First-principles data

SiO$_{2}$ [#227] (uniaxially strained by +3.6% along [001]) was studied in Vashishta (force field), where its average volume per atom equals 17.4 Å³ per atom. Measurements on unstrained SiO2 (Fd-3m) find a volume of 15.04 Å³/atom (diffraction).
Fe$_{5}$Co$_{2}$ [#12] was studied in EAM (force field), where its average volume per atom equals 11.5 Å³ per atom.
Within DFT (PBEsol), B2 CoGa [Pm-3m] (+1.6% uniaxial strain along [111], other dimensions held) is found to have an electronic DOS in a window of about ±0.2 eV centered on the Fermi energy of 0.628 states/eV per atom, a ⟨v$_{F}$⟩ of 2.543 10⁵ m/s, a strain-induced change in total energy of 3.483 meV per atom and an applied uniaxial stress (σ > 0 for tension) of 5.310 GPa.
Within HSE06@PBE, Ga$_{2}$AlP$_{2}$As [#156] (P = 2 GPa) is found to have a calculated min. direct gap of 2.495 eV.
Within DFT (PBE), ZrN [P63/mmc] (on the lattice of NbN) is found to have a mean NN distance of 2.214 Å and an average Zr-site bond length (6 nearest neighbors) of 2.214 Å.
NiCu$_{4}$Al$_{2}$ [#160] (+2.25% biaxial strain parallel to (0001)) was studied in EAM (force field), where its average volume per atom equals 13.5 Å³ per atom.
Within PBE+D3(BJ), NbCl$_{2}$Br$_{2}$ [#8] is found to have a cell length a of 12.08 Å, a b lattice parameter of 6.964 Å, a cell length c of 8.454 Å, a mass density of 4.042 g/cm^3, a mean NN distance of 2.440 Å and a conventional unit cell angle β of 131.6 deg.
KFeCl$_{3}$ [#62] (+1.5% biaxial strain parallel to (010)) was studied in DFT-LDA, where its net magnetic moment μ equals 0.80 μB per atom.
RbInS2 [I-42d] (at 4.5 GPa) was studied in DFT-LDA, where its average volume per atom equals 24.6 Å³ per atom. Experimentally, RbInS2 (C2/c) at ambient pressure has a volume of 29.33 Å³/atom (diffraction).
VOTe [Cmmm] was studied in DFT (PBEsol), where its net magnetic moment μ equals 0.46 μB per atom.
Cd$_{2}$ZnS$_{2}$Se [#119] was studied in DFT-LDA, where its lowest zone-centre optic mode frequency (negative when imaginary) equals 38.70 1/cm.
Within DFT (PBEsol), CsCl-type CoSi [Pm-3m] (remark: doubtful) is found to have a net magnetic moment μ of 0.25 μB per atom.
W$_{2}$IrPt [#25] (uniaxial ε_[010] = +3%, ε$_{⊥}$ = 0) was studied in r2SCAN meta-GGA, where its mean NN distance equals 2.759 Å, its smallest first-neighbour distance of iridium equals 2.759 Å and its maximum distance from Ir to its first-shell neighbors equals 2.845 Å.
Within WC, zinc-blende GaAs [#216] is found to have an average volume per atom of 23.1 Å³ per atom. In the lab, it shows a volume of 22.59 Å³/atom (diffraction).
Within r2SCAN meta-GGA, Cu2ZnTiS4 [I-42m] is found to have a calculated band gap E$_{g}$ of 0.77 eV.
Within PET-OMAD-S (machine-learned potential), BaCaZr$_{2}$O$_{6}$ [#65] is found to have a structural energy difference relative to the Amm2 form of -0.66 meV per atom.
Ba$_{2}$SiNbS$_{6}$ [#164] was studied in MACE-MPA-0 (machine-learned potential), where its average volume per atom equals 23.4 Å³ per atom.
Within r2SCAN meta-GGA, CrNbO$_{4}$ [#119] (+0.5% biaxial strain parallel to (110)) is found to have an average volume per atom of 12.1 Å³ per atom.
TaTiSi$_{2}$ [#166] was studied in PET-OMat-S (machine-learned potential), where its single-crystal elastic constant C44 equals 89.37 GPa, its Poisson's ratio ν$_{H}$ in the Hill approximation equals 0.372, its isotropic aggregate V$_{P}$ equals 4.971 km s⁻¹, its transverse acoustic velocity v$_{T}$ in polycrystalline form equals 2.241 km s⁻¹ and its Debye temperature from elastic constants equals 293.9 K.
Within DFT-LDA, K2Te [Fm-3m] (+1% biaxial strain in the (110) plane) is found to have an average volume per atom of 41.8 Å³ per atom. Experimentally, unstrained K2Te (Fm-3m) has a volume of 45.15 Å³/atom (diffraction).
AlBAs$_{2}$ [#35] was studied in rev-vdW-DF2, where its electronic DOS in a window of about ±0.2 eV centered on the Fermi energy equals 0.087 states/eV per atom.
ThAsTe [#129] was studied in PET-OMat-S (machine-learned potential), where its Hill shear modulus equals 37.00 GPa, its aggregate Young's modulus Y (VRH) equals 94.63 GPa, its single-crystal elastic constant C11 equals 120.0 GPa, its single-crystal elastic constant C12 equals 44.84 GPa, its single-crystal elastic constant C13 equals 50.10 GPa and its single-crystal elastic constant C33 equals 111.5 GPa.
Within r2SCAN meta-GGA, orthorhombic Ca2Si [Pnma] is found to have an average volume per atom of 27.6 Å³ per atom.
AlB2-type ZrB$_{2}$ (-3.6% biaxial strain parallel to (0001)) was studied in DFT (PBE), where its (0001) out-of-plane strain equals 2.114 %.